DFT results

At the AM05 level, orthorhombic NiCeGe3 [Fmm2, No. 42] shows an electronic DOS in a window of about ±0.4 eV centered on the Fermi energy of 1.998 states/eV per atom, a degree of spin polarisation around EF of 45.38 % and a max. atomic spin moment ms of 0.563 μB.

According to HISS+SOC, trigonal PbBaSO6 [P312, No. 149] (keeping the RaPbSO6 lattice) (remark: without LO-TO splitting) has a highest optical phonon frequency at Γ of 775 1/cm.

At the optB86b-vdW level, Ti3GeTe8 [P2] shows a computed VBM–CBM gap of 0.0 eV.

At the PBEsol+DMFT level, δ′-niobium nitride [P6_3/mmc, No. 194] (under uniaxial strain of +0.75% in the [1-100] direction) shows a largest persistent d-electron local moment in the paramagnet of 0.032 μB, a max. instantaneous d moment of 1.566 μB and a ratio of the quasiparticle effective mass to the band mass of 1.075.

At the MACE-MPA-0 (machine-learned potential) level, tetragonal AgPdZr [P4/nmm, No. 129] shows a formation enthalpy of -0.4 eV atom⁻¹.

According to GFN1-xTB (tight binding), tetragonal Al4GaAs4Sb [I-4m2, No. 119] (remark: without LO-TO splitting) has a highest optical phonon frequency at Γ of 379 1/cm.

At the LDA level, CdI2 [R-3m] shows an average volume per atom of 34 Å^3/atom. Measurements on CdI2 (P3m1) find a volume of 35.47 Å³/atom (diffraction).

At the r2SCAN+rVV10 level, monoclinic WHfS2Se2 [C2/m, No. 12] shows a formation enthalpy of -1.0 eV atom⁻¹.